First-principles data

compound; space group; system; theory; remark; result; experimental value
Sb6SeTe8; P1; neutral antimony vacancy defect (VSb) (site 6 of 6), 30-atom supercell, referenced to the pure elements; PBE+D3(BJ); doubtful: it includes the strain energy of another functional's geometry; defect formation energy 2.1 eV; -
NbSiC2; P6_3mc; -; optB88-vdW; -; DOS near EF (about ±0.4 eV) 0.410 states/eV per atom; -
intermetallic AuAl(010) surface; P2_1/m; 3.5 Å thin film; DFT (PBE); -; electron work function 4.2 eV; -
TaNbN2 (tantalum niobium nitride); Cmc2_1; (110) surface, 4.1 Å thin film; vdW-DF-cx; doubtful: it includes the strain energy of another functional's geometry; surface energy σ 3.3 J m⁻²; -
Hf3ZrSSe7; Cm; sheet, 1 layer; DFT (PBE); -; harmonic mean of the directional hole effective masses 0.183 m₀; -
HfSnGe2O8; C2; neutral germanium vacancy defect (VGe) (site 1 of 2), 24-site supercell; DFT (r2SCAN); -; "mean radial displacement of the defect's first coordination shell (positive outward) 0.168 Å; maximum atomic displacement in the host lattice 0.209 Å"; -
SnSiO4; Pc; neutral oxygen vacancy defect (VO) (site 3 of 4), 24-site supercell; mBJ; -; "calculated largest eigenvalue gap in the neighborhood of the Fermi level 5.168 eV; calculated electronic gap between occupied and empty levels 5.168 eV"; -
wurtzite indium arsenide(10-10) surface; -; 7.5 Å thin film; PET-MAD-S 1.6 (machine-learned potential); -; surface energy σ 0.5 J m⁻²; InAs (F-43m): surface energy 0.43 J/m² (single crystal, (110) face, indentation)
Si5C2Ge3; Cm; neutral Si vacancy (site 4 of 5), 30-atom cell, from the pure elements; SevenNet-l3i5 (machine-learned potential); doubtful: it relaxed to a cell whose proportions differ from the given one's by over 8%; defect formation energy 1.0 eV; -
intermetallic ScTaMo4; F-43m; substitutional lead impurity at the tantalum site (PbTa), 1 out of 4; DFT (PBE); -; substitution energy 1.7 eV; -
Pb2SnSe2S; Fmm2; -; DFT (PBEsol); -; average volume per atom 27 Å3/atom; -
Hg8Se3STe4; P3m1; -; PET-OMat-S (machine-learned potential); -; formation energy -0.2 eV per atom; -
K5Te3; I4/m; neutral K vacancy (6-fold site), 32-atom cell, K-rich; SevenNet-l3i5 (machine-learned potential); -; defect formation energy 1.2 eV; -
KSbSe2; P2/c; (001) surface, 12.5 Å film; DFT (PBEsol); -; IP 5.0 eV; -
Ba2SrCdFe2O6; C2/m; -; DFT (PBE); -; formation energy -1.8 eV per atom; -
Bi2FeAlO6; R3; Ge substituting for Bi (site 2 of 2), 1 in 8; DFT (PBEsol); not the ground state; "cell parameter a 5.434 Å; c lattice constant 13.46 Å; average distance from the dopant site to its 6 nearest neighbors 2.021 Å; atomic volume change ΔΩ/Ω0 -2.153 %"; -
defect chalcopyrite cadmium thioaluminate; -; substitutional indium impurity at the cadmium site (InCd), 1 out of 5; DFT (r2SCAN); -; "calculated largest eigenvalue gap in the neighborhood of the Fermi level 2.462 eV; calculated electronic gap between occupied and empty levels 0.109 eV"; undoped CdAl2S4 (I-4): band gap 3.82 eV (single crystal, 295 K, transmittance and reflectance)
TiAsI; P3m1; -; DFT (LDA); -; average volume per atom 24 Å3/atom; -
CoNiGeSi(010) surface; Pmc2_1; 5.8 Å thin film; SevenNet-0 (machine-learned potential); -; surface energy σ 1.7 J m⁻²; -
FeCo3Ni4B4 (iron cobalt nickel boride); Amm2; -; DFT (PBEsol); -; magnetization M 0.3 μB/atom; -
PdNiSi2 (palladium nickel silicide); P2_1; (100) surface, 4.5 Å thin film; PET-OMat-S (machine-learned potential); -; surface energy σ 0.7 J m⁻²; -
intermetallic MoSn2(0001) surface; P6_222; 7.4 Å thin film; DFT (PBEsol); -; "mean nearest-neighbour distance 2.794 Å; film thickness (nucleus to nucleus) 5.176 Å; minimum nearest-neighbour distance 2.685 Å"; -
YScN2 (yttrium scandium nitride); P4/mmm; (110) surface, 11.7 Å thin film; HSE03; -; calculated smallest direct gap 0.783 eV; -
4Hb-TaSe2; P63/mmc; sheet, 1 layer; DFT (LDA); -; DOS near EF (about ±0.2 eV) 0.623 states/eV per atom; -
GdPd2P2 (gadolinium palladium phosphide); I4/mmm; (100) surface, 8.2 Å thin film; DFT (PBE); -; "mean nearest-neighbour distance 2.451 Å; film thickness (nucleus to nucleus) 6.380 Å; minimum nearest-neighbour distance 2.172 Å"; -
intermetallic PtPd2; P-3m1; neutral palladium vacancy defect (VPd) (next to 6 Pd and 6 Pt), 24-site supercell, μ_Pd at the Pd-rich limit; DFT (r2SCAN); -; defect formation energy 0.9 eV; -
RuNi2Si6 (ruthenium nickel silicide); Immm; (110) surface, 9.5 Å thin film; RPBE; -; electron work function 4.9 eV; -
C49 titanium disilicide(001) surface; Cmcm; 8.9 Å thin film; DFT (PBE); -; "mean nearest-neighbour distance 2.477 Å; film thickness (nucleus to nucleus) 7.391 Å; minimum nearest-neighbour distance 2.368 Å"; -
BGaAlP3(010) surface; Imm2; 5.4 Å thin film; PBE+D3; doubtful: it includes the strain energy of another functional's geometry; surface energy σ 1.1 J m⁻²; -
wurtzite gallium arsenide(10-10) surface; -; 10.6 Å thin film; DFT (PBE); -; E_vac − E_CBM 4.1 eV; GaAs (cubic, F-43m): electron affinity 4.07 eV
indium antimonide (InSb); -; -; optB88-vdW; -; bulk elastic modulus 38 GPa; bulk modulus 47.4 GPa (zincblende)
B2 NiAl; Pm-3m; (110) surface, 10.1 Å film; DFT (LDA); -; electron work function 4.9 eV; work function 4.81 eV (CsCl structure (B2), (110) face, photoemission low-energy cutoff)